crystal; space group; system; functional; remark; result; observed
cubic TiRhCoSn; F-43m; -; GAM; "not the ground state; doubtful: it includes the strain energy of another functional's geometry"; E_f -0.57 eV atom⁻¹; -
orthorhombic diindium pentatelluride; Cmc21; -; PET-OMAD-S+D3(BJ) (machine-learned potential); -; E_f -0.16 eV atom⁻¹; In2Te5 (phase not stated): formation enthalpy = -175.3 kJ/mol (298.15 K)
triclinic Mo3VS3Te5; P1; W_Mo (site 1 of 3), substitution level 1/6; mBEEF; doubtful: it includes the strain energy of another functional's geometry; substitution energy 0.45 eV; -
tetragonal NbV2Mo; P4/mmm; (1 1 0) facet, 4.3 Å slab; r2SCAN+SOC; -; density of states N(E) averaged over approximately E_F ± 0.2 eV 1.523 states/eV per atom; -
WRu2; C2/c; Nb substituting for W, 1 in 16; DFT-PBEsol; -; density of states N(E) averaged over approximately E_F ± 0.4 eV 0.806 states/eV per atom; -
SrNiF4; -; (010) surface slab, ≈7-Å-thick layer with the outermost F substituted by H, indices in the ordered crystal's lattice basis; HSE12s; -; net spin moment 0.33 μB per atom; -
BaSrGeSe4; P21/m; Pb substituting for Ge, 1 in 4; r2SCAN+rVV10; doubtful: it includes the strain energy of another functional's geometry; substitution energy 1.20 eV; -
trigonal Ge2Si; P31m; Vac_Ge^0 (next to 4 Ge), supercell of 36 atoms; B3PW91; -; largest atomic spin magnetic moment 0.000 μB; -
monoclinic Au4Sn2Bi3; C2/m; (1 0 0) facet, 11.8 Å slab; optB88-vdW; doubtful; density of states N(E) averaged over approximately E_F ± 0.2 eV 0.353 states/eV per atom; -
tetragonal Rh2NiAl3; P4/mmm; (1 1 0) facet, 4.2 Å slab; DFT-r2SCAN; -; WF 4.82 eV; -
MnCo2Pt5; Fmm2; -; DFT-r2SCAN; -; "crystal density 16.61 g/cm^3; average distance from each atom to its closest neighbor 2.692 Å; a 5.458 Å; lattice parameter b 8.920 Å; unit cell dimension c 9.433 Å; average distance d_avg from Pt to the 12 nearest atoms 2.730 Å"; -
orthorhombic Si11C; Pmm2; Si_i^0, Si-rich environment, 48 atoms per supercell; DFT-HSE06; doubtful: it includes the strain energy of another functional's geometry; energy of formation 1.31 eV; -
orthorhombic Ba5Sb4; Cmce; (0 0 1) facet, 4.5 Å slab; DFT-PBEsol; -; specific surface energy 0.48 J/m2; -
Zn3Cd5Hg2Se2Te8; Pm; -; Stillinger-Weber (force field); -; atomic volume 30.8 A^3/atom; -
orthorhombic Ir2Si; Pnma; Ga_Si, substitution level 1/8; DFT-HSE06; -; density of states N(E) averaged over approximately E_F ± 0.4 eV 0.288 states/eV per atom; -
rhombohedral NaScPb2O6; R3; Vac_O^0 (site 1 of 2), vs. pure elements, 30 atoms/cell; DFT (LDA); doubtful: it includes the strain energy of another functional's geometry; energy of formation 2.44 eV; -
tetragonal La2Co3CuAs4; P-4m2; -; DFT (LDA); doubtful: it includes the strain energy of another functional's geometry; E_f -0.78 eV atom⁻¹; -
orthorhombic ordered Mg0.75Cd0.25O; Cmmm; Hg_Cd, substitution level 1/4; r2SCAN+SOC; -; substitution energy 2.46 eV; -
Ba2CuO3; Immm; Se substituting for O (next to 1 Cu), 1 in 15; TM; -; density of states N(E) averaged over approximately E_F ± 0.4 eV 0.127 states/eV per atom; -
monoclinic La2ScZrAs4; P2/m; Vac_Sc^0, vs. pure elements, 32 atoms/cell; DFT-HSE06; doubtful: it includes the strain energy of another functional's geometry; energy of formation 4.96 eV; -
tetragonal AgCuIn2Se4; I-42m; (1 0 0) facet, 14.8 Å slab; HLE16; -; calculated direct band gap 0.457 eV; AgCuIn2Se4 (alloy, I-42d): band gap = 1.09 eV (film, 300 K, optical transmission)
Fr2Se3; Cmc21; (110) surface, 13.0 Å film; r2SCAN+D3(BJ); -; VBM depth below vacuum 3.79 eV; -
Hf3O; P6322; (11-20) surface, 8.3 Å film; HISS; -; WF 3.47 eV; -
trigonal BeZnTe2; P3m1; Zn_Te^0 (next to 1 Be and 3 Zn), vs. pure elements, 36 atoms/cell; r2SCAN+D4; -; energy of formation 3.69 eV; -